Simulation summary

1. rock-salt SrS (Fm-3m), +3% uniaxial strain along [001], other dimensions held: GGA-PBEsol theoretical Eg^dir 2.798 eV [experiment: unstrained SrS (NaCl structure, Fm-3m): smallest direct gap = 4.83 eV (2 K, at X)]
2. ScGa2N3 (P3m1): WC theoretical Eg^dir 2.414 eV
3. spinel CdY2Se4: SCAN theoretical Eg^dir 1.016 eV
4. LiNbCl6 (lithium hexachloroniobate) (R-3): vdW-DF theoretical Eg^dir 2.123 eV
5. ordered Ge0.25Si0.75 (R3m), (0001) plane strained biaxially by +2%: GFN1-xTB (tight binding) theoretical Eg^dir 0.780 eV
6. anatase-type tin(IV) oxide, (100) plane strained biaxially by -1.5%: HSE06@PBE theoretical Eg^dir 3.912 eV [experiment: unstrained SnO2 (rutile, P42/mnm): band gap = 3.7 eV]
7. SrBaZr2O6 (P4/mmm), +1.5% uniaxial strain along [100]: WC theoretical Eg^dir 3.414 eV
8. CsCl-type caesium bromide, fixed CsAu cell: r²SCAN theoretical Eg^dir 5.303 eV [experiment: unstrained CsBr (Pm-3m): band gap = 7.3 eV]